Crystal & Symmetry & Case & Theory & Remark & Volume [Å³ per atom] & lab value \\
\hline
1T-niobium(IV) sulfide & - & -1% [0001] uniaxial strain & r2SCAN+D3(BJ) & - & 19 & - \\
PbCO$_{3}$ (lead(II) carbonate) & Pmmn & - & LDA & - & 12 & PbCO3 (Pnma): volume = 13.50 Å³/atom (diffraction) \\
RnF3 & P21/c & - & PET-MAD-S 1.6+D3(BJ) (machine-learned potential) & - & 19 & - \\
AsCl$_{3}$ (butter of arsenic) & R$\bar{3}$ & P = 1.5 GPa & rev-vdW-DF2 & - & 25 & - \\
Cu$_{4}$Ag$_{5}$ & I4/mmm & - & r2SCAN & - & 15 & - \\
Ca$_{2}$MnS$_{3}$ & P$\bar{3}$m1 & - & MACE-MPA-0 (machine-learned potential) & not the ground state & 21 & - \\
Fe$_{2}$Co$_{5}$Ni & I4/mmm & -2% [001] uniaxial strain & PBEsol & - & 11 & - \\
Ta$_{3}$W$_{2}$Mo$_{3}$ & Immm & +1.6% [010] uniaxial strain & r2SCAN & - & 17 & - \\
Li$_{2}$BeSnSe$_{4}$ & I$\bar{4}$ & - & PET-MAD-S 1.6 (machine-learned potential) & - & 23 & - \\
Cu$_{2}$SrSnSe$_{4}$ & I$\bar{4}$2m & P = 2 GPa & MS1 & - & 24 & - \\
HRhS$_{2}$ & Pmn2$_{1}$ & +1.6% isotropic strain within the (010) plane & rev-vdW-DF2 & - & 16 & - \\
HfZrIr$_{6}$B & F$\bar{4}$3m & -1.5% isotropic strain within the (001) plane & SevenNet-0 (machine-learned potential) & - & 15 & - \\